When a freestanding sheet of β-GaS (space group P6_3/mmc, no. 194) (layer count 2) is calculated with PBE+D3(BJ), the IP is 6.0 eV. Experimentally, GaS (P63/mmc) has an ionisation energy of 6.5 eV. When the (100) surface of In2GaP3 (space group I-4m2) (8.1 Å film) is calculated with GGA-PBE, the IP is 5.1 eV. When the (110) surface plane of tetragonal NbVO4 (space group I4_1md, no. 109) (4.7 Å thick layer) is calculated with r²SCAN, the IP is 5.6 eV. When the (110) surface plane of zinc-blende ZnS (space group F-43m, no. 216) (5.7 Å thick layer) is calculated with PBEsol+D3, the IP is 6.0 eV. In the lab, it shows an ionisation energy of 7.5 eV ((110) face, photoemission).